Calculated properties

Crystal & Space group & System & Theory & Remark & Theoretical band gap [eV] & observed \\
\hline
Ti2RuCoSi2 & Pmn21 & (100) surface, 3.8 Å film & HSEsol & - & 0.00 & - \\
LaYRuPd & F$\bar{4}$3m & - & HSE06 & - & 0.00 & - \\
LaHfNbN3 & P21/m & (100) surface, 11.1 Å film & HSE03 & - & 0.00 & - \\
Zr$_2$Ag$_3$ & P4/nmm & (100) slab, 5.2 Å slab & PBEsol & - & 0.00 & - \\
ScZr2Ni2 & P4/mbm & (100) surface, 7.3 Å film & HSE06 & - & 0.00 & - \\
GeSi3 & Pmmn & (100) surface, 11.7 Å film, hydrogen-capped & LDA & - & 0.89 & - \\
AcGaF6 & R-3m & - & HSE06 & - & 8.56 & - \\
CrPd$_4$Au$_4$ & I4/mmm & (100) slab, 8.4 Å slab & HSE06 & not the ground state & 0.00 & - \\
Be2HgZn3S6 & C2 & (100) surface, 16.7 Å film & r2SCAN & - & 2.53 & - \\
YNpH$_4$ & P4/mmm & - & r2SCAN+SOC & - & 0.00 & - \\
MgFeRhPt & F$\bar{4}$3m & (110) slab, 4.3 Å slab & HSE06 & - & 0.00 & - \\
ordered GaAs$_{0.5}$Sb$_{0.5}$ & Pmn2$_1$ & (010) slab, 16.7 Å slab & HISS & - & 1.19 & bulk GaAs0.5Sb0.5 (alloy, F-43m): band gap 0.81 eV \\
Co$_2$ZnSn$_4$ & R$\bar{3}$m & (10$\bar{1}$1) slab, 10.8 Å slab & HSE06 & - & 0.00 & - \\
CdZnSi$_2$As$_4$ & I$\bar{4}$ & - & HSE06 & - & 1.70 & - \\
PtCoMn$_4$ & P2$_1$/m & - & PBEsol & doubtful & 0.00 & - \\
HgInTeI & P3m1 & - & HSE06+D3(BJ) & - & 1.43 & - \\
Sn$_3$Se$_4$ & R$\bar{3}$m & - & r2SCAN+rVV10 & - & 0.00 & - \\
ScZnIn$_2$ & - & slab model of the (001) surface, approximately 7 Å in thickness, {0001}-oriented in the parent hexagonal frame, gallium in place of the outermost indium & r2SCAN & - & 0.00 & - \\
La$_5$YAg$_4$ & P4/mmm & (110) slab, 10.6 Å slab & optB88-vdW & - & 0.00 & - \\
WSSe & Pmma & two-dimensional crystal, layer count 2 & HSE12s & - & 1.74 & WSSe (P3m1): optical gap 1.89 eV (film, 1 layer, 4 K, reflectance contrast and photoluminescence) \\
CsAlC$_2$O$_6$ & P$\bar{1}$ & - & HSE12 & - & 6.95 & - \\
Hf2Au3 & - & (110) film, about 7 Å thick & rev-vdW-DF2 & - & 0.00 & - \\
YCo2Zn & R3m & (11-20) surface, 8.0 Å film & HSE06 & - & 0.00 & - \\
Ti$_5$In$_2$Sb & I4/mmm & (100) slab, 8.3 Å slab & HSE06 & - & 0.00 & - \\